Simulation summary

With PBEsol, we obtain for NiCo6In in P4/mmm (lattice parameters set to NiCo6Al values) a mean distance to the closest neighbouring atom of 2.400 Å and an average distance from the In site to its 12 nearest neighbors of 2.534 Å.

Calculations on TiInF6 in R-3 with LDA (remark: doubtful: it relaxed to a cell whose proportions differ from the given one's by over 8%) yield a ΔE_f of -3.06 eV per atom.

With AM05, we obtain for orthorhombic Cu2GeSe3 in Imm2 a volume per atom of 22.1 Å³ per atom. Experimentally, Cu2GeSe3 (Cc) has a volume of 21.48 Å³/atom (293 K, diffraction).

With HSE06, we obtain for In7AlP8 in Pmm2 (remark: doubtful: it includes the strain energy of another functional's geometry) a ΔE_f of 0.10 eV per atom.

With r2SCAN, we obtain for VP4 in C2/c (+1.5% biaxial strain in the (100) plane, other dimensions held) a mean distance to the closest neighbouring atom of 2.244 Å, a shortest V–X distance (X in the first shell) of 2.359 Å and a maximum distance from V to its first-shell neighbors of 2.448 Å.

With HSE06, we obtain for PtSbS in P213 (at 2 GPa) a computed electronic band gap of 0.00 eV. In experiments on PtSbS (P213) at ambient pressure, the band gap is 0 eV (a metal, no gap).

With AM05, we obtain for Sr2CdPBi in Cmc21 (remark: doubtful: the gap is so narrow that the bands may be inverted) an average electron effective mass of 0.06 m₀.

With PBEsol, we obtain for Co3Pt2Cu in C2/m ((001) in-plane biaxial strain of -2.25%, no out-of-plane cell relaxation) a net spin moment of 0.93 Bohr magnetons per atom.